Compound, Space group, System, Theory, Remark, Result, measured
Ag2 Br4 Cs1 Tl1, "I222, #23", -, LDA, doubtful: it includes the strain energy of another functional's geometry, ΔH_f -0.94 eV atom⁻¹, -
Ag9 Cu1, "P4/m, #83", under biaxial strain of +3% in the (100) plane, TPSS, -, theoretical band gap 0.00 eV, -
C1 Cu1 N1 O1, "Cmcm, #63", pressurized to 8 GPa, rVV10, -, theoretical E_g (direct) 1.593 eV, -
P1 Sb1 Si1 Zn1, "Cc, #9", -, GGA-PBEsol, -, bulk modulus K 72 GPa, -
Al1 B1 N2, "Pca2_1, #29", under biaxial strain of -3% in the (001) plane, LDA, -, m_h* (harmonic average over directions) 0.766 mₑ, -
wolframite-type MgWO4, "P2/c, #13", -, HSE06, doubtful, m_h* (harmonic average over directions) 2.349 mₑ, -
Lu2S3, Pnma, +2% uniaxial strain along [001], r²SCAN, -, longest S bond length in the first coordination shell 2.808 angstrom; mean lateral strain ε_lat -0.586 %, -
Al3 Cu2 Rh1, "P4/mmm, #123", -, GGA-PBEsol, -, mean density of states in a window of roughly ±0.2 eV centred on E_F 0.356 states/eV per atom, -
ordered Ge1.5Si0.5C, "Imm2, #44", -, GFN1-xTB (tight binding), -, lowest optical-branch frequency at the BZ center (negative for an imaginary mode) -842.0 1/cm, -
ordered YAl1.5Ga0.5N3, "P4mm, #99", pressurized to 5 GPa, PET-OMat-S (machine-learned potential), -, atomic volume 11.0 Å3/atom, -
Pt1 S6 Zr2, "P-3m1, #164", -, DD-RSH-CAM, -, theoretical E_g (direct) 1.932 eV, -
Au1 Cu1 Pd2 Sn4, "P-3m1, #164", fixed Co2AuCuSn4 cell, GGA-PBEsol, -, theoretical band gap 0.00 eV, -
Ag3 Sn1 Te4, "Pmn2_1, #31", -, SevenNet-l3i5 (machine-learned potential), -, atomic volume 33.9 Å3/atom, -
Fe1 Hf1 Mn1 Sn2, "I-4m2, #119", -, PET-OMat-S (machine-learned potential), -, lowest optical-branch frequency at the BZ center (negative for an imaginary mode) 24.84 1/cm, -
Ag3AsO4, R3c, +0.5% uniaxial strain along [11-20], GW (G0W0 from HSE06), -, theoretical band gap 1.81 eV, unstrained Ag3AsO4 (P-43n): band gap = 1.6 eV (powder)
Y4S3O4, Amm2, at 1.5 GPa, r²SCAN, -, atomic volume 16.7 Å3/atom, -